{"formula": "LaMn2Al2C", "sg": "P4/mmm", "xc": "r2SCAN", "CIE L*": 75, "a* (CIELAB colour)": 3, "CIE b*": 1, "CIELAB chroma": 3}
{"formula": "RbSb(SO4)F2", "sg": "Pna2_1", "xc": "r2SCAN", "enthalpy of formation [eV atom⁻¹]": -2.01}
{"formula": "Y3Ga3Ge", "sg": "Imm2", "xc": "r2SCAN", "stiffness matrix element C44 [GPa]": 47.8, "stiffness matrix element C55 [GPa]": 51.7, "stiffness matrix element C66 [GPa]": 72.0}
{"formula": "Y2Ni3AlSi4", "sg": "P-4m2", "xc": "r2SCAN", "CIE L*": 75, "a* (CIELAB colour)": -2, "CIE b*": 2, "CIELAB chroma": 3}
{"formula": "Sc3TaFe8", "sg": "R3m", "xc": "r2SCAN", "enthalpy of formation [eV atom⁻¹]": -0.16}
{"formula": "Ti5TaCo6", "sg": "Cmmm", "xc": "r2SCAN", "net magnetization [T]": 0.46, "degree of spin polarisation at the Fermi energy [%]": 72}
{"formula": "Cu3Fe4V6O24", "sg": "P-1", "xc": "r2SCAN+U", "O 2p orbital occupancy per atom": 4.9, "band center ε_2p − E_VBM of occupied O states [eV]": -2.61}
{"formula": "Dion–Jacobson RbLaNb2O7", "sg": "Imma", "xc": "r2SCAN", "me* [m_e]": 0.63}
{"formula": "YbAu", "sg": "Pnma", "xc": "r2SCAN", "Yb 5d orbital occupancy per atom": 1.8, "DOS-weighted average of E − EF over occupied Yb 5d states [eV]": -3.06, "Yb 4f orbital occupancy per atom": 13.8, "DOS-weighted average of E − EF over occupied Yb 4f states [eV]": -0.30, "Au 5d orbital occupancy per atom": 9.6, "DOS-weighted average of E − EF over occupied Au 5d states [eV]": -5.04}
{"formula": "C10H14CoN8O2", "sg": "P-1", "xc": "r2SCAN+rVV10", "enthalpy of formation [eV atom⁻¹]": -0.13}
{"formula": "Y6ZnSi2", "sg": "Immm", "xc": "r2SCAN", "stiffness matrix element C44 [GPa]": 41.6, "stiffness matrix element C55 [GPa]": 49.4, "stiffness matrix element C66 [GPa]": 47.8}
{"formula": "NH4VO2(SO4)·3H2O", "sg": "P2_1", "xc": "r2SCAN+rVV10", "shear modulus μ [GPa]": 22.2, "E [GPa]": 55.6, "Poisson's coefficient ν": 0.25, "ρ [g/cm3]": 2.22, "K [GPa]": 33.7, "universal elastic anisotropy (AU)": 1.5}
{"formula": "RbSrVF6", "sg": "Imma", "xc": "r2SCAN+U", "hole effective mass along the c axis [m_e]": 44}
{"formula": "cubic thorium pyrophosphate", "xc": "r2SCAN", "principal EFG component Vzz at the Th site [×10²¹ V/m²]": 3.97, "EFG asymmetry parameter η at the Th site": 0.00, "abs(CQ) for Th [MHz]": 299, "highest Th NQR frequency [MHz]": 89.6, "principal EFG component Vzz at the P site [×10²¹ V/m²]": 5.77, "EFG asymmetry parameter η at the P site": 0.00}
{"formula": "Rb7NbAs4", "sg": "Pmn2_1", "expt.": "band gap 1.8 eV", "xc": "HSE06", "theoretical direct gap Eg^dir [eV]": 1.66, "theoretical band-gap energy (incl. SOC) [eV]": 1.58}
{"formula": "Pr2Mn2O3Se2", "sg": "I4/mmm", "xc": "r2SCAN", "energy separation to the next valence band of the same spin [eV]": 0.74}